First-principles data

We ran SevenNet-0 (machine-learned potential) on LaYNb2O8 (space group C2) and found that its volume is 13.6 Å^3/atom.

When WMoN2 (space group P63/mmc) is calculated with DFT-LDA, the ΔE_f is -0.71 eV per atom.

When a 2D slab of diantimony triselenide (Sb2Se3) (space group Pnma) (2 monolayers) is calculated with HSE06@PBE, the VBM depth below vacuum is 5.24 eV. When Sb2Se3 (orthorhombic, Pbnm setting, Pnma) is measured, the ionisation energy is 5.13 eV ((100) face, XPS valence band edge and secondary electron cut-off).

We ran PW91 on a neutral Li interstitial defect (Li(i)) in rock salt stannous telluride (in the tin-rich limit, using a cell of 32 atoms) (remark: doubtful: it includes the strain energy of another functional's geometry) and found that its formation energy E_f is -0.49 eV.

We ran DFT (PBE) on Cs2Pb2Cl3IBr2 (space group Pmm2) and found that its directionally averaged hole effective mass (harmonic mean) is 0.203 m_e.

When CaF2-type cobalt disilicide(111) surface (15.5 Å thick film) is calculated with DFT-LDA, the electronic DOS in a window of about ±0.2 eV centered on the Fermi energy is 0.475 states/eV per atom.

When the (100) surface of yttrium orthotantalate (YTaO4) (space group P21) (5.1 Å thick film) is calculated with DFT (PBEsol), the conduction band minimum below the vacuum level is 3.80 eV.

When a sheet of In2TeSe (space group R3m) (2 layers) is calculated with revPBE+D3 (remark: doubtful), the conduction band minimum below the vacuum level is 4.82 eV.